compound & space group & method & result & experimental value \\
\hline
TaOIBrCl & C2/m, no. 12 & r2SCAN+rVV10 & energy above hull (E_hull) 5 meV/atom; cohesive energy (E_coh) 4.75 eV per atom; mass per unit volume 5.49 g/cm3; ΔEf with SOC -1.657 eV per atom & - \\
Ag2HPO4 & P3112 & r2SCAN+SOC & spin splitting ΔEVB 24 meV; CB spin splitting 0.00 meV & - \\
C11H10Cl2N2 & Cc & r2SCAN+rVV10 & VB1–VB2 splitting 0.00 eV & - \\
YSc2Fe & P21/m & r2SCAN & Bader volume averaged over Y sites 20.5 Å3; Bader volume averaged over Sc sites 17.7 Å3; Bader volume averaged over Fe sites 36.7 Å3 & - \\
RbNpTeSe & R3m, no. 160 & r2SCAN+rVV10 & average Rb Bader charge 0.78 e; average Np Bader charge 1.73 e; average Te Bader charge -1.21 e; average Se Bader charge -1.31 e & - \\
Sr3LaMn2Ti2O12 & P1, no. 1 & r2SCAN+U & average Sr Bader charge 1.62 e; average La Bader charge 2.17 e; average Mn Bader charge 1.92 e; average Ti Bader charge 2.36 e; average O Bader charge -1.30 e & - \\
Ca3InBi2N & Immm & r2SCAN+rVV10 & In-site Vzz -9.68 ×10²¹ V/m²; EFG asymmetry parameter η at the In site 0.01; absolute value of eQV_zz/h at the indium nucleus 181 MHz; highest nuclear quadrupole resonance frequency of indium 30.1 MHz; Bi-site Vzz -42.4 ×10²¹ V/m²; EFG asymmetry parameter η at the Bi site 0.45 & - \\
RbNCl & P21/c, no. 14 & r2SCAN+SOC & spin splitting ΔEVB 0.00 meV; spin-splitting coefficient αVB 0.00 eV Å; CB spin splitting 0.00 meV; conduction-band spin-splitting coefficient α 0.00 eV Å & - \\
tungsten(IV) sulfide (WS2) & P-6m2, no. 187 & r2SCAN shifted to the HSE06 gap+SOC & no(589 nm) 4.17; index of refraction along c at a wavelength of 589 nm 2.75 & WS2 (P63/mmc): refractive index 3.75 (at 1550 nm, in the basal plane, spectroscopic ellipsometry); WS2 (layered, uniaxial, P63/mmc): refractive index 2.44 (at 1550 nm, along c, spectroscopic ellipsometry) \\
Cr5Se6 & P-31c, no. 163 & r2SCAN & magnetization 0.96 T; spin polarization at EF 100 % & - \\
CoGe(BO3)2 & R-3, no. 148 & r2SCAN+U & effective density of states at the valence band edge at 300 K 2.2e+21 cm⁻³; ΔE to next VB (same spin) 0.00 eV; splitting between the highest spin-up and highest spin-down valence states 0.15 eV & - \\
BaVMo2O8 & P-3m1, no. 164 & HSE06 & largest absolute integrated magnetization in any V atomic sphere 2.05 μB & - \\